Simulation summary

Compound  Symmetry  System  Method  Remark  Result  experiment
Ag₂SnTe₃  Fdd2  substitutional chlorine on the tellurium site (site 1 of 3), 1 out of 12  PBEsol  -  calculated widest gap in the density of states around EF 0.482 eV; calculated energy gap between occupied and unoccupied states 0.000 eV  undoped Ag2SnTe3 (phase not stated): band gap = 0.08 eV (electrical)
MgCd₂SeTe₂  P3m1  -  HSE06  -  calculated widest gap in the density of states around EF 1.397 eV; calculated energy gap between occupied and unoccupied states 1.397 eV  -
wurtzite ZnS  P63mc  Ir substituting for Zn, 1 in 18  LDA  doubtful  calculated widest gap in the density of states around EF 0.457 eV  undoped ZnS (2H, P63mc): band gap = 3.91 eV (2 K, gap at Gamma)
silver aluminium sulfide  P3m1  substitutional mercury on the aluminum site, 1 out of 9  HSE06  -  calculated widest gap in the density of states around EF 2.208 eV; calculated energy gap between occupied and unoccupied states 0.000 eV  AgAlS2 (I-42d): band gap = 3.19 eV (the energy of the direct band-edge exciton, at 300 K, by thermoreflectance spectroscopy, on a single crystal)
LiAlPb₂O₆  R3  -  r²SCAN  -  calculated widest gap in the density of states around EF 1.275 eV; calculated energy gap between occupied and unoccupied states 1.275 eV  -
AlPO4  Cmcm  Ge substituting for P, 1 in 8  PBEsol  -  calculated widest gap in the density of states around EF 4.615 eV; calculated energy gap between occupied and unoccupied states 0.000 eV  undoped AlPO4 (phase not stated): optical gap = 8.1 eV
kesterite copper zinc germanium sulfide  -  -  DSH  -  calculated widest gap in the density of states around EF 2.286 eV; calculated energy gap between occupied and unoccupied states 2.286 eV  band gap = 2.07 eV (300 K, optical transmission)
SrY₂Te₄  P2/m  -  DSH  -  calculated widest gap in the density of states around EF 1.656 eV; calculated energy gap between occupied and unoccupied states 1.656 eV  -